Q: What does PBE+D3(BJ) give for HfSe2 in P63/mmc, no. 194?
A: The mass per unit volume is 7.714 g/cm3, the mean nearest-neighbor separation is 2.687 Å, the lattice constant a is 3.634 Å, the length of lattice vector c is 12.66 Å and the shortest interatomic distance involving Hf is 2.687 Å.
In the lab, HfSe2 (P-3m1) shows a density of 7.46 g/cm³.

Q: What does DFT-PBEsol give for PdNi2 in Immm, no. 71 (biaxial ε_∥ = +2%, (010) plane)?
A: The cell volume per atom is 12.0 Å3/atom.

Q: What does DFT-PBEsol give for Ga3P2As in P3m1, no. 156?
A: The calculated electronic band gap is 1.15 eV.

Q: What does revPBE give for alpha-Fe?
A: The cell volume per atom is 11.6 Å3/atom.
Experimentally, it has a volume of 11.78 Å³/atom (diffraction).

Task: estimate the MACE-MPA-0 (machine-learned potential) result for zinc blende Sn0.5Ge0.5 (at a pressure of 4 GPa).
Answer: bulk modulus K 91 GPa

Task: estimate the HSE03 result for GeGa2Te4 in R3m, no. 160.
Answer: calculated electronic band gap 0.00 eV

Task: estimate the DFT-PBE result for chalcopyrite MgSiP2 in I-42d (-1.5% biaxial strain in the (001) plane).
Answer: out-of-plane strain normal to (001) 2.168 %

Q: What does DFT-PBE give for LiMnAsO4 in I-4, no. 82 (under uniaxial strain of +0.8% in the [001] direction)?
A: The mean lateral strain ε_lat is -0.351 %.

Task: estimate the DFT-PBE result for LaAlO3 in P3m1, no. 156 (remark: doubtful: it includes the strain energy of another functional's geometry).
Answer: ΔH_f -2.64 eV atom⁻¹
As measured, LaAlO3 (perovskite, R-3c) has a formation enthalpy of -1801.6 kJ/mol, or -3.7345 eV/atom (298 K).

Q: What does DFT-r2SCAN give for VNbCN in P3m1 (+3% biaxial strain in the (0001) plane)?
A: The out-of-plane strain normal to (0001) is -1.432 %.

Task: estimate the DFT-PBE result for ordered Sn0.25Si0.75O2 in P3, no. 143.
Answer: wavenumber of the lowest-lying optical phonon at the Brillouin zone centre (negative if imaginary) -63.84 cm⁻¹, average high-frequency dielectric constant 2.319, isotropically averaged refractive index n(λ → ∞) 1.523 and birefringence Δn (n_e − n_o) -0.011

Q: What does DFT-PBEsol give for La2YLuO6 in P3m1, no. 156 (biaxial ε_∥ = -2%, (0001) plane)?
A: The cell volume per atom is 14.1 Å3/atom.

Q: What does MACE-MPA-0 (machine-learned potential) give for YbSi in Cmcm, no. 63 (under uniaxial strain of +0.8% in the [100] direction) (remark: without LO-TO splitting)?
A: The highest Γ-point phonon frequency is 360 cm⁻¹.

Q: What does r²SCAN+D3(BJ) give for ordered Hf0.25Ti0.75Si in Pmmm, no. 47?
A: The cell volume per atom is 14.9 Å3/atom.

Task: estimate the MACE-MPA-0 (machine-learned potential) result for La2MnSiO6 in P4/mmm, no. 123.
Answer: bulk modulus K 159 GPa

Task: estimate the DFT-PBE result for Cu3AsSe4 in I-42m, no. 121 (biaxial ε_∥ = +1.5%, (100) plane).
Answer: cell volume per atom 22.5 Å3/atom